Computed values

| Compound | Space group | System | Theory | Remark | Result | expt. |
|---|---|---|---|---|---|---|
| Mg$_{4}$CdHgSe$_{6}$ | P1 | - | DFT-r2SCAN | doubtful | directionally averaged hole effective mass (harmonic mean) 0.465 m_e | - |
| Ag2CuSbS4 | I-42m | Cl substituting for S, 1 in 16 | DFT-r2SCAN | - | lattice parameter a 5.436 Å; lattice parameter c 12.16 Å; mean distance between the dopant and its 4 nearest neighbours 2.749 Å; relative change in mean atomic volume 0.302 % | - |
| InSnBr$_{3}$ | R3c | (11-20) surface plane, slab thickness = 4.0 Å | DFT-HSE06 | - | calculated min. direct gap 3.760 eV | - |
| Pd$_{7}$SnPb$_{7}$ | Pm | - | PET-MAD-S 1.6 (machine-learned potential) | - | polycrystalline shear wave velocity 1.390 km/s; Debye temperature derived from elastic moduli 166.5 K | - |
| velikite (Cu$_{2}$HgSnS$_{4}$) | - | aluminum substituting for copper, substituted fraction x = 1/8 | DFT-PBEsol | - | calculated maximum gap around the Fermi energy 0.361 eV; calculated HOMO-LUMO energy gap ΔE$_{HL}$ 0.000 eV | undoped Cu2HgSnS4 (I-42m): band gap 0.9 eV (powder, diffuse reflectance) |
| BaCaRu3O10 | Cm | - | DFT-r2SCAN | doubtful | average distance between Ba and its 9 nearest neighbours 2.804 Å; average distance between Ca and its 9 nearest neighbours 2.717 Å | - |
| Fe$_{2}$CoPtNi$_{2}$ | P4mm | - | DFT-PBEsol | - | atomic volume 11.6 Å³ per atom | - |
| CrN (chromium nitride) | I4/m | iron substituting for chromium, substituted fraction x = 1/12 | DFT-r2SCAN | - | density of electronic states g(E) within roughly 0.4 eV on either side of the Fermi level 0.670 states/eV per atom | - |
| ScPdP | Pnma | (010) surface plane, slab thickness = 7.6 Å | vdW-DF-C09 | - | calculated E$_{g}$ 0.36 eV | - |
| ilmenite NiTiO3 | R-3 | - | r²SCAN+rVV10 | not the ground state | calculated E$_{g}$ 2.26 eV | - |
| powellite (calcium molybdate) | - | palladium substituting for calcium, substituted fraction x = 1/4 | GW (G₀W₀@HSE06) | - | calculated maximum gap around the Fermi energy 4.001 eV; calculated HOMO-LUMO energy gap ΔE$_{HL}$ 4.001 eV | undoped CaMoO4 (I41/a): band gap 3.87 eV (powder, optical band gap) |
| Sc2PdCu | P4/mmm | (110) surface, 6.9 Å film | DFT-HSE06 | - | density of electronic states g(E) within roughly 0.2 eV on either side of the Fermi level 0.686 states/eV per atom | - |
| YScPd | P31m | neutral missing scandium atom, 27-atom supercell | DFT-r2SCAN | - | displacement d$_{max}$ of the most displaced host atom 0.265 Å | - |
| Pd3Ni3Ag2Sn4 | P2/m | neutral Pd vacancy (11-fold site), 24-atom cell | r²SCAN+SOC | - | density of electronic states g(E) within roughly 0.4 eV on either side of the Fermi level 0.381 states/eV per atom | - |
| BaAu$_{2}$BiSb | P4/nmm | (100) surface plane, slab thickness = 4.9 Å | DFT-r2SCAN | - | density of electronic states g(E) within roughly 0.2 eV on either side of the Fermi level 0.248 states/eV per atom | - |
| Pt$_{2}$CuZn | I4/mmm | (100) surface plane, slab thickness = 5.9 Å | DFT-r2SCAN | - | work function 5.08 eV | - |
| U$_{2}$SbN$_{2}$ | P-3m1 | (11-20) surface plane, slab thickness = 7.6 Å | DFT-HSE06 | - | density of electronic states g(E) within roughly 0.2 eV on either side of the Fermi level 0.121 states/eV per atom; DOS spin polarization near E$_{F}$ 35.34 %; maximum atom-resolved spin moment 1.431 Bohr magnetons | - |
| RhCo3Ni2Al6 | C2/m | - | HSEsol | - | calculated E$_{g}$ 0.00 eV | - |
| KLiS | P4/nmm | (100) surface plane, slab thickness = 12.8 Å | DFT-r2SCAN | - | surface formation energy 0.48 J/m2 | - |
| Zn$_{5}$Se$_{2}$Te$_{3}$ | Imm2 | neutral missing zinc atom (next to 3 Se and 1 Te), 30-atom supercell | DFT-HSE06 | - | calculated maximum gap around the Fermi energy 2.062 eV; calculated HOMO-LUMO energy gap ΔE$_{HL}$ 0.000 eV | - |
| Sr3ZrFe2O9 | P-3m1 | Mn substituting for Fe, 1 in 6 | HSE12s | - | total spin moment per cell 23 Bohr magnetons; maximum atom-resolved spin moment 4.057 Bohr magnetons | - |
| CaCdPH | P6$_{3}$mc | (11-20) surface plane, slab thickness = 6.3 Å | DFT-PBEsol | - | surface formation energy 0.79 J/m2 | - |
| ZrNiCuAl | F-43m | lead substituting for aluminum, substituted fraction x = 1/8 | DFT-HSE06 | - | density of electronic states g(E) within roughly 0.4 eV on either side of the Fermi level 0.272 states/eV per atom | - |
| Ag4Cl2IBr | I-4 | - | DFT-PBEsol | - | formation energy per atom -0.38 eV/atom | - |
| La$_{2}$Pd$_{3}$InSi$_{4}$ | P-4m2 | - | DFT-r2SCAN | - | density of electronic states g(E) within roughly 0.4 eV on either side of the Fermi level 0.315 states/eV per atom | - |
| USbAsO$_{6}$ | Cm | atomically thin sheet, layer count 2 | HSE06+D3(BJ) | - | calculated min. direct gap 2.732 eV | - |
| AuCuIn4 | P4/mmm | neutral Au-on-Cu antisite, 24-atom cell | vdW-DF2 | - | density of electronic states g(E) within roughly 0.4 eV on either side of the Fermi level 0.328 states/eV per atom | - |
| La$_{3}$Cu$_{2}$ | I4/mmm | (101) surface plane, slab thickness = 7.1 Å | DFT-r2SCAN | - | density of electronic states g(E) within roughly 0.2 eV on either side of the Fermi level 1.121 states/eV per atom | - |
| MnIr$_{7}$ | I4/mmm | molybdenum substituting for manganese, substituted fraction x = 1/4 | r²SCAN+rVV10 | - | density of electronic states g(E) within roughly 0.4 eV on either side of the Fermi level 0.800 states/eV per atom; DOS spin polarization near E$_{F}$ 3.85 %; total spin moment per cell 3.905 Bohr magnetons; maximum atom-resolved spin moment 3.760 Bohr magnetons | - |
| CrB-type nickel monoboride | - | tin substituting for nickel, substituted fraction x = 1/12 | DFT-HSE06 | - | ΔE$_{sub}$ 5.14 eV | - |
| Ca$_{2}$PbSnO$_{6}$ | P2$_{1}$/c | - | DFT-HSE06 | - | calculated min. direct gap 2.804 eV | - |
| Y$_{8}$SiTe$_{3}$Se$_{3}$ | R-3m | neutral native silicon interstitial, 30 atoms per supercell, pure elements as reference | rev-vdW-DF2 | doubtful: it includes the strain energy of another functional's geometry | formation energy E$_{f}$ -2.79 eV | - |